ZrTiSn₂Te₈ (P2/m) by PBE+D3(BJ) => mean atomic volume 29 A^3/atom
MoO3-II (P21/m), -0.8% uniaxial strain along [010] by rVV10 => calculated lowest direct bandgap 2.739 eV; vs experiment: MoO3 (orthorhombic alpha-MoO3, Pnma): smallest direct gap = 3.2 eV (nanostructure, diffuse reflectance spectroscopy)
Ti₄Rh₅Ni (P4/mmm) by DFT (PBE) => net magnetization 0.0 μ_B/atom
face-centered cubic tantalum metal by ADP (force field) => energy relative to bcc 124.3 meV/atom
ScCdInO₄ (R3m) by MACE-MPA-0+D3(BJ) (machine-learned potential) => lowest zone-centre optic mode frequency (negative when imaginary) 54.75 cm-1
Cs₂PdC₂ (P3̄m1) by DFT (PBEsol) => lowest zone-centre optic mode frequency (negative when imaginary) 26.21 cm-1, average high-frequency dielectric constant 5.388, static refractive index n(0) averaged over directions 2.321
ZrTiSi₄ (F222), P = 2.5 GPa by PET-OMat-S (machine-learned potential) => mean atomic volume 15 A^3/atom
CrHf₄NbN₆ (P3̄m1) by HSEsol => calculated energy band gap 0.0 eV